Q: What does PBE give for zinc-blende HgSe in F-43m?
A: The volume is 30.8 Å³/atom.
Experimentally, it has a volume of 27.98 Å³/atom (diffraction).

Q: What does PET-MAD-S 1.6 (machine-learned potential) give for K₂Na₂Pb₂PN₃ in Fmm2, #42?
A: The shear modulus (Hill average) is 12.23 GPa, the Young's modulus (Hill average) is 32.68 GPa, the highest zone-centre vibration of the computed cell is 434.8 cm⁻¹ and the energy of mixing from KNaPbN2 and KNaPbP2 in the P-4m2 structure is 24.29 meV/atom.

Task: estimate the PBE result for spinel cadmium aluminate.
Answer: mean electronic relative permittivity 3.747, long-wavelength refractive index (mean over directions) 1.936 and birefringence (extraordinary less ordinary index) 0.000

Q: What does r2SCAN give for a freestanding sheet of ZrTiSe₂Te₂ in Pm, #6 (1-layer) (remark: doubtful: it includes the strain energy of another functional's geometry)?
A: The formation energy is -1.15 eV/atom.

Q: What does HSE06 give for sulfur substituting for selenium (S_Se) in a sheet of germanium selenide (site fraction 1/18)?
A: The electron affinity is 3.20 eV.

Q: What does PET-OMat-S+D3(BJ) (machine-learned potential) give for a freestanding sheet of Li₃AlGa₂S₆ in C2, #5 (1-layer)?
A: The formation energy is -0.94 eV/atom.

Task: estimate the PBE result for a neutral hydrogen interstitial (Hᵢ) in hafnium titanate in P2₁/m, #11 (24-atom supercell).
Answer: largest shift of a host atom 0.234 Å

Task: estimate the PET-OMat-S (machine-learned potential) result for TiSnS₄ in P2/m, #10 (remark: doubtful: it includes the strain energy of another functional's geometry).
Answer: formation energy -0.75 eV/atom